Simulation summary

We ran MACE-MPA-0 (machine-learned potential) on 4H-Ge and found that its atomic volume is 23 Å^3/atom. As measured, Ge (Fd-3m) has a volume of 22.64 Å³/atom (298 K, diffraction).

When a 2D sheet of PtS2 (P-3m1) (2 layers) is calculated with HSEsol, the ionisation energy is 6.0 eV.